DFT results

the learned potential PET-OMATPES, at its own relaxed structure and not DFT's predicts that orthorhombic GdU2O6F (Aem2) has a MLIP-relaxed volume of 12.30 Å3/atom, a MLIP formation energy (MLIP-relaxed structures) of -3.697 eV/atom and a ML-potential decomposition energy (negative if stable, all structures relaxed with the same potential) of 55 meV per atom. r2SCAN with independent particles and HSE06's gap, at 589 nm gives cubic K2NaAlH6 (Fm-3m) (gap: HSE06, wavelength: 589, thickness: 500) a sub-direct-gap refractive index n(589 nm) of 1.77 and a refractive-index anisotropy Δn at 589 nm (when below the direct energy gap) of 0.000. G0W0 from r2SCAN predicts that rhombohedral Lu3RhO6 (R-3) has a calculated minimum direct gap minus fundamental gap from G0W0, excluding exciton binding of 0.00 eV. HSE06 predicts that monoclinic SrS2O6 (P21/c) has a calculated band-gap energy of 7.44 eV. PBE gives cubic AgO (Pm-3m) a mean atomic volume of 13.7 Å3/atom. Experimentally, AgO (C2/c) has a volume of 13.33 Å³/atom (diffraction). r2SCAN+U gives MnFeO(PO4) (C2/c) a density of 4.01 g/cc and an E_compound − E_competing phases of 34 meV per atom. r²SCAN gives gunningite (ZnSO4·H2O) a calculated minimum vertical gap between the valence and conduction bands of 5.25 eV. r²SCAN gives tetragonal Zr6PbBi (P-4m2) an E_f of -0.25 eV/atom. r²SCAN gives ZnAl2O4 spinel a calculated band-gap energy of 4.77 eV. HSE06 gives cubic BaLa2O4 (Fd-3m) an E_f of -3.25 eV/atom. r²SCAN predicts that orthorhombic Tm5Al2Sb (Fmmm) (remark: 4f moments left out) has a max. atomic moment of 0.12 μ_B, a μ_0M_s of 0.05 T and a Fermi-level spin polarization magnitude of 5 %. r2SCAN+U fit to orders predicts that K2NiF4-type Rb2MnF4 has a spin-wave bandwidth (total-energy mapping method) of 8 meV, a Curie–Weiss temperature ΘCW from exchange parameters fitted to magnetic orderings of -84 K, a magnon velocity from energy mapping of 3.8 km s⁻¹ and a T_N^MF (total-energy mapping) of 81 K.